First-principles data

| Crystal | Space group | Case | Method | Result | measured |
|---|---|---|---|---|---|
| Ba2Br6KTl | R3, rhombohedral | - | DFT-r2SCAN | lattice constant a 8.338 Å; lattice constant c 21.38 Å; density 3.860 g/cm³; mean distance to the nearest neighbour 3.225 Å | - |
| As2In4NP | R3m, rhombohedral | ε_[1-100] = -1%, uniaxial | DFT-r2SCAN | lattice constant a 4.064 Å; lattice constant c 40.45 Å; density 5.592 g/cm³; mean distance to the nearest neighbour 2.434 Å; shortest distance from P to its first shell of neighbours 2.517 Å; longest distance from P to its first shell of neighbours 2.562 Å | - |
| Au2HgSiTe4 | I-42m, tetragonal | - | DFT-r2SCAN | lattice constant a 6.354 Å; lattice constant c 12.27 Å; density 7.597 g/cm³; mean distance to the nearest neighbour 2.644 Å | - |
| NbCoSi | F-43m | - | DFT-r2SCAN | lattice constant a 5.595 Å; density 6.822 g/cm³; mean distance to the nearest neighbour 2.423 Å | - |
| HfRh4Ta3 | Cm, monoclinic | +1.6% equibiaxial strain in (001) | DFT-PBEsol | lattice constant a 5.830 Å; lattice constant b 9.242 Å; lattice constant c 5.324 Å; density 14.51 g/cm³; mean distance to the nearest neighbour 2.601 Å; shortest distance from Rh to its first shell of neighbours 2.585 Å | - |
| AgBaScSe3 | Cmcm, orthorhombic | - | DFT-r2SCAN | lattice constant a 4.170 Å; lattice constant b 14.08 Å; lattice constant c 10.46 Å; density 5.700 g/cm³; mean distance to the nearest neighbour 2.728 Å; mean distance from Se to its 3 nearest neighbours 2.715 Å | - |
| Si2Sn | I-4m2, tetragonal | under 6 GPa pressure | DFT-r2SCAN | lattice constant a 4.010 Å; lattice constant c 17.12 Å; density 4.219 g/cm³; mean distance to the nearest neighbour 2.434 Å; shortest distance from Si to its first shell of neighbours 2.358 Å; longest distance from Si to its first shell of neighbours 2.521 Å | - |
| bismuth oxyselenide | I4/mmm, tetragonal | - | DFT-r2SCAN | lattice constant a 3.896 Å; lattice constant c 12.29 Å; density 9.416 g/cm³; mean distance to the nearest neighbour 2.516 Å | a = 3.88, c = 12.16 Å (tetragonal layered) |
| Nb5MoC3N3 | P3m1 | - | DFT-r2SCAN | lattice constant a 3.003 Å; lattice constant c 16.52 Å; density 8.218 g/cm³; mean distance to the nearest neighbour 2.195 Å | - |
| MnCo | Pmma | +1% biaxial strain in the (001) plane | DFT-r2SCAN | lattice constant a 3.930 Å; lattice constant b 2.437 Å; lattice constant c 4.262 Å; density 9.267 g/cm³; mean distance to the nearest neighbour 2.406 Å; shortest distance from Co to its first shell of neighbours 2.408 Å | - |
| Mo6NbTa | P4/mmm, tetragonal | - | DFT-r2SCAN | lattice constant a 4.500 Å; lattice constant c 6.370 Å; density 10.93 g/cm³; mean distance to the nearest neighbour 2.756 Å; shortest distance from Nb to its first shell of neighbours 2.755 Å; longest distance from Nb to its first shell of neighbours 2.755 Å | - |
| CaSnZn | F-43m, cubic | - | DFT-PBEsol | lattice constant a 6.598 Å; density 5.184 g/cm³; mean distance to the nearest neighbour 2.857 Å | - |